Simulation summary

| Formula | Symmetry | System | Functional | Remark | Result | lab value |
|---|---|---|---|---|---|---|
| BaCaBi | P4/nmm | - | DFT-PBEsol | - | E_f -0.78 eV atom⁻¹ | - |
| Fe₃Co₃Pt₂ | Fmmm | - | hybrid DFT (HSE06) | - | magnetic moment per atom 2.01 μ_B/atom | - |
| ScIrCoB2 | I-4m2 | - | DFT-PBEsol | - | DOS within ~0.2 eV of E_F 0.503 states/eV per atom; G_H 125.4 GPa; modulus of elasticity (Hill average) 316.1 GPa; elastic constant C11 359.1 GPa; elastic constant C12 165.3 GPa; elastic constant C13 149.8 GPa | - |
| HfTa₃Mo₄ | P4/mmm | - | TPSS | - | calculated E_gap 0.00 eV | - |
| Al₆MoO₁₂ | R-3 | - | DFT (LDA) | doubtful: it includes the strain energy of another functional's geometry | E_f -3.04 eV atom⁻¹ | - |
| Ir5Pd | P4/mmm | - | PET-OMat-S (machine-learned potential) | - | elastic constant C44 179.3 GPa; Voigt-Reuss-Hill Poisson ratio ν_VRH 0.266; longitudinal sound speed in the polycrystalline material 5.023 km s⁻¹; aggregate shear-wave velocity V_S 2.834 km s⁻¹; Debye temperature derived from elastic moduli 383.8 K | - |
| C₆H₃Cl₂NO₂ | P2₁/m | at 4 GPa | rVV10 | - | volume per atom 10.5 Å³ per atom | C6H3Cl2NO2 (P21/m) at ambient pressure: volume 13.26 Å³/atom (293 K, diffraction) |
| CdLa2MnO6 | R-3 | - | r2SCAN+rVV10 | - | volume per atom 12.8 Å³ per atom | - |
| MgY₃Rh₃Zn₂ | Amm2 | - | WC | - | DOS within ~0.2 eV of E_F 0.531 states/eV per atom | - |
| C₂₆H₂₈N₄O₂ | P2₁/c | - | r2SCAN+D3(BJ) | without LO-TO splitting | highest phonon wavenumber at q = 0 (without LO–TO splitting) 3239 cm-1 | - |
| Pt5Ag | P4/mmm | - | DFT-PBEsol | - | DOS within ~0.2 eV of E_F 1.424 states/eV per atom | - |
| MgZrPdAg | F-43m | on the lattice of MgZrPdZn | MS-B86bl | - | DOS within ~0.2 eV of E_F 0.704 states/eV per atom; avg. Fermi velocity v_F 4.390 10⁵ m/s | - |
| Bi2Sb4O8BrCl | I4/mmm | on the lattice of In2Sb4O8BrCl | DFT-PBEsol | - | calculated E_gap 0.68 eV | - |
| MoFeIrGe | R3m | - | optB88-vdW | - | DOS within ~0.4 eV of E_F 0.950 states/eV per atom; maximum local spin moment 2.470 Bohr magnetons | - |
| CdZn₃SnO₆ | R3m | +2.25% shear strain between [1-100] and [0001] | DFT-PBEsol | - | E_strain 0.628 meV/atom; shear stress component 0.715 GPa | - |
| C₂H₄N₂Se₂ | P2₁/c | at 1 GPa | PET-OMAD-S+D3(BJ) (machine-learned potential) | - | volume per atom 11.3 Å³ per atom | - |
| CuSn2Te3 | Immm | +3.6% uniaxial strain along [100] | DFT (r2SCAN) | - | volume per atom 28.0 Å³ per atom | - |
| Mn₂FePt₂CoAl₂ | P-4m2 | - | DFT (r2SCAN) | doubtful | E_f -0.60 eV atom⁻¹ | - |
| K₂BiRuO₆ | Fm-3m | on the lattice of K2NbRuO6 | r2SCAN-L | doubtful: the cell isn't fully relaxed | DOS within ~0.2 eV of E_F 0.279 states/eV per atom; spin polarization P close to the Fermi level 80.74 %; maximum local spin moment 1.721 Bohr magnetons | - |
| Ba₂ZrPdO₆ | Fm-3m | - | hybrid DFT (HSE06) | - | E_f -2.48 eV atom⁻¹ | - |
| MnRhAsO | Pmmn | spins parallel | WC | doubtful | spin polarization P close to the Fermi level -13.52 % | - |
| PuGe2 | P6/mmm | - | DFT (r2SCAN) | not the ground state; doubtful: the cell isn't fully relaxed | bulk modulus B 56 GPa | - |
| NbSi3C4 | Amm2 | at 6 GPa | GFN1-xTB (tight binding) | - | DOS within ~0.2 eV of E_F 0.743 states/eV per atom | - |
| K₃BrI₂ | Imm2 | - | MS-PBEl | doubtful | harmonic average of the effective mass of holes over crystal directions 5.892 m_e | - |